Simulation summary

compound & symmetry & case & functional & remark & result & lab value \\
\hline
TiSiO4 & #3 & - & PBE & - & mean atomic volume 16.7 Å^3/atom & - \\
Li2AgIn & F-43m & - & rev-vdW-DF2 & - & bulk elastic modulus 45 GPa & - \\
In2PO5 & P-1 & -1.5% biaxial strain in the (001) plane & PBE & - & computed smallest valence-to-conduction band gap at the same k-point 2.708 eV & - \\
InBi & F-43m & - & PET-OMat-S (machine-learned potential) & - & mean atomic volume 40.4 Å^3/atom & InBi (P4/nmm): volume 29.88 Å³/atom (diffraction) \\
PtS2 & P-3m1 & - & GFN1-xTB (tight binding) & without LO-TO splitting & highest phonon wavenumber at q = 0 (without LO–TO splitting) 270 cm^-1 & PtS2 (P-3m1): highest zone-centre phonon 343 cm⁻¹ (film, Raman) \\
orthorhombic tridymite (SiO2) & #20 & - & non-SCC DFTB (tight binding) & - & mean atomic volume 13.9 Å^3/atom & volume 15.08 Å³/atom (diffraction) \\
ordered In0.5Al0.5P & #115 & - & GFN1-xTB (tight binding) & - & mean atomic volume 23.8 Å^3/atom & - \\
antifluorite Mg2C & - & - & AM05 & without LO-TO splitting & highest phonon wavenumber at q = 0 (without LO–TO splitting) 405 cm^-1 & - \\
ordered Cd0.25Mg0.25Hg0.5S0.25Te0.75 & #38 & - & PBE & - & computed electronic band gap 0.00 eV & - \\
ordered Ga0.25Al0.75P0.75As0.25 & #160 & -1.2% axial strain in the [0001] direction & r2SCAN+D3(BJ) & - & CBM effective mass 0.34 m_0 & - \\
RuTiCa2O6 & #87 & - & MACE-MPA-0 (machine-learned potential) & - & mean atomic volume 11.7 Å^3/atom & - \\
AlGa2ScO6 & #146 & - & PBEsol & - & lowest optical phonon frequency at Γ (imaginary shown as negative) 184.7 cm^-1 & - \\